Simulation summary

Within r²SCAN+rVV10, the (100) surface of BiSc4Te3 in I4/mmm is found to have a surface energy of 0.58 J/m2. Within r²SCAN+rVV10, Ta₄HfBa₃O₁₅ in Pc is found to have a density-of-states mass of the electrons of 2.58 mₑ, a density-of-states mass of the holes of 7.40 mₑ, an electrons' least distance to the next band, among the states near their edge of 0.00 eV, an electron mass in the lightest direction of 0.42 mₑ, an electron mass in the heaviest direction of 5.67 mₑ and a distance from the electrons' edge to the other spin's of 0.00 eV. Within the study of doping limits (r²SCAN, against HSE06's band edges), GaLaGe₂O₇ in P2₁/c is found to have a n-type doping limit below the conduction-band bottom of 0.92 eV and a p-type doping limit above the valence-band top of 2.04 eV. Experiment gives ZrO2 (P21/c) a bulk modulus of 187 GPa (single crystal, average of single-crystal elastic constants from Brillouin scattering). anatase-type zirconium dioxide in I4₁/amd was studied in r²SCAN, where its bulk modulus equals 185 GPa. Within r²SCAN, an Al₆Co₅(001) slab in Immm is found to have a surface energy of 2.21 J/m2. Ti₄CaSr₃O₁₂ in C2 was studied in HSE, where its calculated band gap with spin-orbit coupling equals 3.61 eV. Within r²SCANh, Zn₂₆CdS₂₇ in F4̄3m is found to have a formation energy of -1.02 eV/atom. Within r²SCAN, Pr₆GeN₄ in Cmcm is found to have a volume of 20.7 Å³/atom.